Compound & Symmetry & Case & measured & Functional & Calculated bandgap [eV] \\
\hline
SrBa2O3 & P-3m1 & at 3 GPa & - & GW (G0W0@PBE) & 3.7 \\
NbFeBa2O6 & P4/mmm & +3.6% shear strain between [100] and [001] & - & DFT-PBE & 0.0 \\
CdSn3O4 & P4mm & on the lattice of ZnSn3O4 & - & HSE06@PBE & 0.7 \\
PtPd2NiGe4 & Pm & -0.5% biaxial strain in the (001) plane & - & DFT-PBE & 0.0 \\
Pd2LaP2 & I4/mmm & +3.6% biaxial strain in the (001) plane & - & DFT-PBEsol & 0.0 \\
GaInP2 & P3m1 & -0.8% biaxial strain in the (0001) plane & GaInP2 (phase not stated): band gap = 1.83 eV (p-type layer in tandem cell) & WC+SOC & 0.6 \\
ZrHf3O8 & Amm2 & +2% uniaxial strain along [001], other dimensions held & - & optB88-vdW & 4.5 \\
diamond (C) & - & -1.5% biaxial strain in the (001) plane & C (diamond, Fd-3m): band gap = 5.45 eV (undoped) & GW (G0W0@PBE) & 5.3 \\
SnTiO4 & P2_1 & - & - & DFT-PBE & 2.8 \\
NbZr3N4 & I4/mmm & - & - & optB88-vdW & 0.0 \\
CsO & Immm & - & - & HSE06@PBE & 3.4 \\
Ge2ZrTiO6 & I4mm & - & - & r2SCAN+rVV10 & 1.8 \\
β-quartz SiO2 & - & - & SiO2 (amorphous, fused silica): band gap = 9.0 eV (298 K) & PBE+D2 & 5.6 \\
zincblende GeC & - & +2.4% uniaxial strain along [111] & - & GW (G0W0@PBE) & 2.2 \\
WPBr & - & sheet & - & DFT-HSE06 & 1.0 \\
Ge8SSe7 & Pm & +2.4% shear strain between [010] and [100] & - & rev-vdW-DF2 & 0.7 \\
Ga4TeSeS2 & P3m1 & - & - & r2SCAN+D3(BJ) & 0.9 \\
SiGe & P3m1 & +2.4% biaxial strain in the (0001) plane & Si0.5Ge0.5 (alloy, amorphous): optical gap = 1.43 eV (film, hydrogenated a-Si,Ge:H, about 50 at.% Ge, magnetron sputtered, Tauc plot) & B3PW91 & 1.2 \\
MgZnO2 & R3m & - & MgZnO2 (alloy, P63mc): band gap = 4.5 eV (film) & DFT-PBEsol & 1.4 \\
2H-VSe2 & P63/mmc & on the lattice of TaSe2 & - & DFT (LDA) & 0.0 \\
Na2La2Si3O10 & I4/mmm & -1.6% biaxial strain in the (001) plane & - & B3LYP & 4.5 \\
Ga6AlAs3Sb4 & R3m & - & - & PBE+D3(BJ) & 0.0 \\
moncheite (PtTe2) & - & - & PtTe2 (1T monolayer, P-3m1): band gap = 0.51 eV (monolayer, film, scanning tunneling spectroscopy) & WC & 0.0 \\
MgZn4O5 & P3m1 & - & Mg0.2Zn0.8O (wurtzite, P63mc): band gap = 3.58 eV (film, 300 K, UV-Vis transmittance and reflectance) & DFT-PBE & 1.0 \\
Ga2AlIn3P3As3 & P31m & +1% biaxial strain in the (0001) plane, other dimensions held & - & HSEsol & 0.5 \\
TiZrBa2O6 & I4/mmm & on the lattice of Pb2ZrTiO6 & unstrained TiZrBa2O6 (alloy, Pm-3m): band gap = 3.3 eV (diffuse reflectance) & RPBE & 2.4 \\
SnGe3Si12 & Cm & +1.6% biaxial strain in the (100) plane & - & DFT-r2SCAN & 0.4 \\
VTiSi & R3m & at 3 GPa & - & DFT (LDA) & 0.0 \\
GeY2S4 & I-4m2 & - & - & DFT-PBEsol & 1.1 \\
Ru2WTa & Pmmm & at 15 GPa & - & AM05 & 0.0 \\
Sc3Ga2AlN6 & Cm & at 12 GPa & - & HSEsol & 3.1 \\
3C-Ag & - & +1% uniaxial strain along [001] & unstrained Ag (Fm-3m): band gap = 0 eV (a metal, no gap) & DFT-PBE & 0.0 \\